Computed values

Calculations on BaTiO3 (Amm2) (+1.5% biaxial strain in the (010) plane, other dimensions held) with GLLB-SC yield a mean electron mass of 0.97 m_e. Experimentally, BaTiO3 (P4mm) has an electron mass of 6.5 m_e (n-type). Calculations on HfTa3Si4 (#25) with WC yield a density of states within about 0.2 eV of the Fermi level of 0.409 states/eV per atom. With DFT-PBE, we obtain for NiAs-type MoN a density of states within about 0.2 eV of the Fermi level of 0.469 states/eV per atom and a mean Fermi velocity of 7.046 10⁵ m/s. With DFT-PBEsol, we obtain for ZrNiAl-type YPdAl an energy of formation of -0.9 eV/atom. Calculations on CuNbO3 (#161) with DFT-r2SCAN (remark: doubtful) yield a hole mass (harmonic mean over directions) of 2.356 m_e. With DFT-PBE, we obtain for CsAg3O2 (#164) a calculated band gap of 1.4 eV. With GLLB-SC, we obtain for ordered GeS0.25Se0.75 (#4) (-2.4% uniaxial strain parallel to [010]) a calculated band gap of 1.2 eV. As measured, GeS0.25Se0.75 (alloy, Pnma) has a band gap of 1.27 eV (nanostructure, diffuse reflectance). With PET-OMAD-S (machine-learned potential), we obtain for In3Al2As2Sb3 (#44) a volume of 30 Å³/atom.